Calculated properties

* SmSF (space group P4/nmm), at 16 GPa: MACE-MPA-0 (machine-learned potential) volume 15.8 Å³/atom [experiment: SmSF (P4/nmm) at ambient pressure: volume 17.29 Å³/atom (diffraction)]
* CrCoPt2 (space group P4/mmm), +4.5% (001) biaxial strain, out-of-plane dimension fixed: DFT (PBEsol) (remark: doubtful) computed band gap 0.00 eV
* Ca2Bi2S7 (space group Imma), constrained to the Sr2Bi2S7 lattice: DFT (r2SCAN) mean distance to the nearest neighbour 2.656 Å, mean distance from the Ca site to its 8 nearest neighbours 3.052 Å
* In2Al3As4Sb (space group Imm2): DFT (r2SCAN) lattice constant a 4.203 Å, lattice constant b 21.01 Å, lattice constant c 5.952 Å, density 4.626 g/cm³, mean distance to the nearest neighbour 2.507 Å
* Mo2Pd3Au3 (space group Pmmn): MACE-MPA-0 (machine-learned potential) volume 16.3 Å³/atom
* Mn2SbN (space group P-6m2): hybrid DFT (HSE06) (remark: not the ground state) density of states within about 0.2 eV of the Fermi level 0.333 states/eV per atom, spin polarisation near the Fermi level 49.87 %, largest spin moment on one atom 4.223 μB
* SrCl2 (space group R-3m): HSE06+D3 density 2.860 g/cm³, mean distance to the nearest neighbour 2.929 Å, lattice constant a 4.603 Å, lattice constant c 30.10 Å, mean distance from the Cl site to its 3 nearest neighbours 2.935 Å [experiment: SrCl2 (Fm-3m): density 3.05 g/cm³ (given as specific gravity)]
* HgSn4Se5 (space group R-3m): DFT (PBEsol) density of states within about 0.2 eV of the Fermi level 0.109 states/eV per atom